Calculated properties

Pt₂Li (space group No. 227) | DFT-LDA | heat of formation: -0.4 eV/atom
VCaRb₂F₆ (space group No. 225) | r2SCAN+U | bulk modulus B_0: 65 GPa
Sc₃Na₃C₂Cl₄ (space group No. 164) | r2SCAN meta-GGA | shear modulus: 41.5 GPa | Young's modulus E: 103 GPa
AgKTe (space group No. 129) | r2SCAN meta-GGA | mass density: 4.97 g cm⁻³ | ΔE vs. competing phases: 25 meV per atom | cohesive energy per atom: 2.74 eV/atom
CuY₂LiGe₂ (space group No. 59) | r2SCAN meta-GGA | heat of formation: -0.8 eV/atom
Pt2SnSi (space group Pmmn), compare: mixture | GGA-PBEsol | GGA-PBEsol bandgap E_g: 0.00 eV
PtCo₂Nb (space group No. 123), double counting: fixed, kelvin: 600 | PBEsol+DMFT at 600 K with a fixed double counting | magnetic-ion share of the DMFT DOS at the gap edge where that share is smaller (0 if gapless or if a wide band sets the gap): 0.0 %
TlNiY (space group No. 62) | r2SCAN meta-GGA | volume per atom: 21 A^3/atom
lithium chloride monoammoniate (Li(NH₃)Cl) (space group No. 4) | optB86b-vdW | magnetic moment per atom: 0.0 μ_B/atom
VFeF₄ (space group No. 65) | r2SCAN+U | maximum on-site magnetic moment: 3.46 μ_B | saturation magnetisation μ_0M_s: 0.16 T | energy by which FM order is favored over the best competing order: -20 meV per magnetic atom
tungsten diselenide (WSe₂) (space group No. 12) | r2SCAN+rVV10 | mass density: 8.86 g cm⁻³ | ΔE vs. competing phases: 96 meV per atom | cohesive energy per atom: 5.12 eV/atom | total density of states (TDOS) at E_F: 0.14 per eV per atom [experiment: WSe2 (P63/mmc): cohesive energy 5.13 eV per atom (heats of formation); WSe2 (hexagonal, P63/mmc): density 9.2 g/cm³ (298 K)]
TlRb₃AsTe₄ (space group No. 143) | r2SCAN+rVV10 | heat of formation: -0.7 eV/atom
KTcO₅As (space group No. 15) | HSE06 hybrid DFT | volume per atom: 13 A^3/atom
rock-salt lead polonide | r2SCAN+rVV10 | mass density: 9.54 g cm⁻³ | ΔE vs. competing phases: -143 meV per atom | cohesive energy per atom: 3.11 eV/atom [experiment: density 9.6 g/cm³ (halite)]
ZrHf₂B₆ (space group No. 194) | r2SCAN meta-GGA | magnetic moment per atom: 0.0 μ_B/atom
Co₂ZnS₄ (space group No. 62) | r2SCAN meta-GGA | volume per atom: 15 A^3/atom
LiI₇O₁₈ (space group No. 143) | r2SCAN+rVV10 | volume per atom: 14 A^3/atom
SrMo2O7 (space group Fmm2) | r2SCAN meta-GGA | volume per atom: 13 A^3/atom
MgWOs2 (space group Fm-3m) | r2SCAN meta-GGA | shear modulus: 153 GPa | Young's modulus E: 388 GPa
H4POI (space group Cm) | r2SCAN+D4 | magnetic moment per atom: 0.0 μ_B/atom
GdWRu4Si3 (space group P4/nmm) | r2SCAN meta-GGA | heat of formation: -0.6 eV/atom
MnCaSr₃O₅ (space group No. 12) | r2SCAN+U | mass density: 4.78 g cm⁻³
AgLiSe (space group No. 215) | r2SCAN meta-GGA | calculated direct gap E_g^dir: 1.13 eV
YHTe (space group No. 187) | GGA-PBE | calculated direct gap E_g^dir: 1.55 eV
GaGd₃O₆ (space group No. 36) | HSE06 hybrid DFT | maximum on-site magnetic moment: 6.87 μ_B | saturation magnetisation μ_0M_s: 0.00 T | energy by which FM order is favored over the best competing order: -2 meV per magnetic atom
barium tungstate (BaWO₄) (space group No. 121) | r2SCAN meta-GGA | volume per atom: 19 A^3/atom
CuBi₂KS₄ (space group No. 63) | r2SCAN+rVV10 | volume per atom: 24 A^3/atom [experiment: CuBi2KS4 (Cmc21): volume 24.71 Å³/atom (diffraction)]
Ru₃U₂Si (space group No. 166) | GGA-PBE | heat of formation: -0.5 eV/atom
Ni₃MnNdB (space group No. 191) | r2SCAN meta-GGA (remark: 4f moments left out; the magnetic order is undecided) | magnetic moment per atom: 0.7 μ_B/atom
AlAcSi₂ (space group No. 164) | r2SCAN meta-GGA | heat of formation: -0.5 eV/atom
Bi₂CdMg₂ (space group No. 156) | GGA-PBEsol | mass density: 6.94 g cm⁻³ | total density of states (TDOS) at E_F: 0.19 per eV per atom
Co₄HoB₄ (space group No. 137) | GGA-PBE | shear modulus: 105.8 GPa | Young's modulus E: 276 GPa